Within HSE06@PBE, 1T-hafnium(IV) sulfide (P$\bar{3}$m1) is found to have a theoretical E$_{g}$ (direct) of 2.931 eV. Within PBE, the (10-11) surface of HfZr4Se10 (R-3m) (8.5 Å film) (remark: doubtful: the gap is so narrow that the bands may be crossed or inverted) is found to have a theoretical E$_{g}$ (direct) of 0.470 eV. An atomically thin sheet of ordered Mg$_{0.5}$Zn$_{0.5}$Cl$_{2}$ (C2/m) (2 layers) was studied in LDA, where its theoretical E$_{g}$ (direct) equals 4.853 eV. The (11$\bar{2}$0) facet of ordered Cd$_{0.2}$Zn$_{0.8}$S$_{0.8}$Te$_{0.2}$ (R3m) (8.0 Å film) was studied in PBE+D3(BJ), where its theoretical E$_{g}$ (direct) equals 1.928 eV. Within LDA, an atomically thin sheet of BiSbSTe$_{2}$ (C2/m) (2 layers) is found to have a theoretical E$_{g}$ (direct) of 0.565 eV. Within GLLB-SC, ZrSiC$_{2}$ (P3m1) is found to have a theoretical E$_{g}$ (direct) of 1.601 eV. The (11-20) surface of MgSnN2 (R3m) (5.1 Å film) was studied in LDA (remark: doubtful: the gap is so narrow that the bands may be crossed or inverted), where its theoretical E$_{g}$ (direct) equals 0.223 eV. Experiment gives bulk MgSnN2 (alloy, Fm-3m) a band gap of 2.3 eV. An atomically thin sheet of ε-indium(II) selenide (2 layers) was studied in PBE+D3(BJ), where its theoretical E$_{g}$ (direct) equals 1.103 eV. When InSe (P-6m2) is measured, the optical gap is 1.9 eV (film, 2 layers, 300 K, photoluminescence). Within PBE, the (100) facet of In$_{3}$AsSb$_{2}$ (I$\bar{4}$m2) (4.6 Å film) is found to have a theoretical E$_{g}$ (direct) of 0.861 eV. Within PBEsol, the (11$\bar{2}$0) facet of ordered Cd$_{0.8}$Hg$_{0.2}$S (R3m) (6.2 Å film) is found to have a theoretical E$_{g}$ (direct) of 1.522 eV. Within PBEsol, the (110) facet of HP3-silicon(IV) sulfide (10.0 Å film) is found to have a theoretical E$_{g}$ (direct) of 2.444 eV. Within r2SCAN+D3(BJ), a sheet of SnGeSSe3 (Cm) (4 layers) is found to have a theoretical E$_{g}$ (direct) of 0.524 eV.